Calculated properties

Na2ScTiO4 (space group P2/m), +2.4% biaxial strain in the (001) plane
functional: DFT-r2SCAN
largest on-site spin moment: 0.843 Bohr magnetons
strain energy: -1.442 meV/atom
avg. in-plane stress (+ = tension): 5.106 GPa

Cr2OSBr2 (space group #59), external pressure of 1 GPa
functional: HISS
calculated band-gap energy: 2.68 eV

CuHg2GaSe4 (space group #39)
functional: DFT (LDA)
remark: doubtful: it includes the strain energy of another functional's geometry
energy relative to the ordered I-4 structure: 8.104 meV/atom

NiPdIn2 (space group #25)
functional: SevenNet-0 (machine-learned potential)
E_f: -0.31 eV atom⁻¹

LiMn3O6 (space group #12)
functional: DFT-r2SCAN
calculated density: 4.176 g/cm³
avg. NN distance rNN: 1.912 angstrom
cell parameter a: 5.142 angstrom
unit-cell edge length b: 8.508 angstrom
c lattice constant: 5.192 angstrom
cell angle beta (conventional cell): 110.4 degrees

Co21NiPt2 (space group #71), external pressure of 6 GPa
functional: DFT-PBEsol
distance from nickel to the furthest atom in its first coordination sphere: 2.470 angstrom
relative volume variation: -2.286 %

SrHfP2O8 (space group #147)
functional: AM05
orientationally averaged effective hole mass (harmonic average): 2.158 m_e

Sn2Si5C6Ge (space group #160), external pressure of 7.5 GPa
functional: GFN1-xTB (tight binding)
calculated band-gap energy: 0.00 eV

Zn3InAlSe6 (space group R3)
functional: DFT (LDA)
calculated lowest direct band-gap energy E_dir: 1.119 eV

BaMg2Si2O7 (space group C2/c), +1% uniaxial strain along [100]
functional: r²SCAN+D3(BJ)-ATM+SOC
remark: doubtful
orientationally averaged effective hole mass (harmonic average): 6.271 m_e

NbMo2Ni (space group R-3m)
functional: DFT-HSE06
D(E) averaged from about 0.2 eV below to about 0.2 eV above EF: 0.681 states/eV per atom
mean magnitude of the group velocity on the Fermi surface: 5.183 10⁵ m/s

Pt10GaPb (space group Pmmm)
functional: DFT-HSE06
D(E) averaged from about 0.4 eV below to about 0.4 eV above EF: 0.577 states/eV per atom

C40H24S2 (space group #2), external pressure of 3 GPa
functional: HSE06+D3(BJ)
calculated band-gap energy: 0.95 eV
measured: C40H24S2 (P-1): optical gap = 1.81 eV (film, UV-vis absorption onset)

Ag2SnGeSi2P6 (space group #1), ordered P1 structure with 50% unlike-atom pairs
functional: HISS
remark: doubtful: it includes the strain energy of another functional's geometry
energy relative to the P1 ordering with 71% unlike pairs: -1.739 meV/atom

MgMn4Se2Te3 (space group I-4m2), spins ferromagnetic
functional: DFT-PBEsol
largest on-site spin moment: 4.289 Bohr magnetons

RbPrSe2 (space group R-3m), +0.8% biaxial strain in the (10-10) plane
functional: DFT-HSE06
largest on-site spin moment: 1.912 Bohr magnetons

Ba3N2 (space group #12)
functional: MACE-MPA-0 (machine-learned potential)
E_f: -0.39 eV atom⁻¹
measured: Ba3N2 (phase not stated): formation enthalpy = -363 kJ/mol (298 K)

Fe4Cd3Ge (space group #123)
functional: DFT-PBEsol
D(E) averaged from about 0.2 eV below to about 0.2 eV above EF: 0.912 states/eV per atom
degree of spin polarisation around EF: -59.34 %
Hill-averaged shear modulus GH: 53.81 GPa
VRH Young's modulus: 141.6 GPa
elastic modulus C11: 212.1 GPa
elastic modulus C12: 77.83 GPa

MoB (space group #141), +2% axial strain in the [001] direction
functional: DFT-r2SCAN
volume: 10.4 Å³/atom
measured: unstrained MoB (I41/amd): volume = 10.23 Å³/atom (diffraction)

Ti2CuAl3 (space group #194), +1.2% shear, axes [11-20] and [0001]
functional: EAM (force field)
remark: doubtful: it relaxed to a cell whose proportions differ from the given one's by over 8%
strain energy: 0.139 meV/atom
shearing stress (τ): 0.234 GPa

LaPtAuPb2 (space group #129)
functional: DFT-HSE06
D(E) averaged from about 0.2 eV below to about 0.2 eV above EF: 0.281 states/eV per atom

Cs2AgCl (space group #63)
functional: SevenNet-0 (machine-learned potential)
volume: 47.1 Å³/atom

Ta2Sn3S6Se4 (space group P3m1), at 1.5 GPa
functional: SCAN
D(E) averaged from about 0.4 eV below to about 0.4 eV above EF: 0.256 states/eV per atom

Pb7S3Se3Te (space group #160)
functional: DFT-r2SCAN
cell parameter a: 4.343 angstrom
c lattice constant: 74.41 angstrom
calculated density: 7.832 g/cm³
avg. NN distance rNN: 3.049 angstrom
minimum first-shell distance around Te: 3.219 angstrom
distance from tellurium to the furthest atom in its first coordination sphere: 3.219 angstrom